We ran r2SCAN+rVV10 on C₄₀H₂₄N₂Ni₂O₁₀ in P1̄, #2 and found that its in-plane conduction-band effective mass is 19 m_e, its conduction-band density-of-states effective mass is 13 m_e, its conduction-band effective DOS at 300 K is 1.2e+21 cm^-3, its energy difference from the first conduction band to the next with the same spin is 0.02 eV, its valence-band density-of-states effective mass is 18 m_e and its NV (300 K) is 2e+21 cm^-3.

We ran r²SCAN on Ba₂Pd₄AuGa₃ in P4̄m2, #115 and found that its spectral extent of optical hyperbolicity is 0.00 eV and its average imaginary part of the interband relative permittivity (800–2500 nm) is 34.

When Ca2AgSb2 in C2/m is calculated with HSE06, the computed band gap Eg is 0.00 eV.

When La₃Pd₂Al₉ in Immm, #71 is calculated with r²SCAN, the Al 3p orbital occupancy per atom is 2.2 and the occupied Al 3p band center relative to the Fermi level is -2.91 eV.

When PtZn₂ in Cmcm, #63 is calculated with r²SCAN, the L* is 82, the CIE 1976 a* coordinate is 2, the b* is 13 and the CIELAB chroma C* is 13.

We ran r²SCAN on Ag₃Ga₂Al₄ in P1̄, #2 and found that its heat of formation is 0.05 eV per atom.

When ordered In₀.₅Ga₁.₅O₃ in P1̄, #2 is calculated with HSE06, the computed Eg^dir is 3.78 eV and the computed band gap with SOC is 3.76 eV. As measured, In0.5Ga1.5O3 (alloy, monoclinic beta-Ga2O3 type (dominant), C2/m) has a band gap of 4.55 eV (film).

When Sr2Pd3Si2 in C2/m is calculated with r²SCAN (remark: metallic, and in good metals electrons carry most of the heat), the Pugh's ratio B/G is 2.42, the longitudinal sound velocity is 4.19 km s⁻¹, the shear wave velocity is 2.17 km s⁻¹, the mean sound velocity vm is 2.42 km s⁻¹, the θD is 261 K and the minimum lattice thermal conductivity κ_min is 0.62 W/mK.

We ran r²SCAN on CsAcF₄ in P4/mmm, #123 and found that its average QTAIM atomic volume of Cs is 34.4 Å3, its average QTAIM atomic volume of Ac is 21.7 Å3 and its average QTAIM atomic volume of F is 16.4 Å3.

When Ba₃Pd₇Ga₂ in R3̄m, #166 is calculated with r²SCAN, the nearest-neighbour Pd–Ga distance is 2.52 angstrom, the dNN(Pd–Pd) is 2.84 angstrom, the nearest-neighbour Ba–Ga distance is 3.33 angstrom and the nearest-neighbour Ba–Pd distance is 3.35 angstrom.

When YScMo₂C₃ in Cm, #8 is calculated with r²SCAN, the occupied C 2p band center relative to the Fermi level is -3.71 eV.

When SrRh₂Sn₂ in I4/mmm, #139 is calculated with HSE06, the computed band gap Eg is 0.00 eV.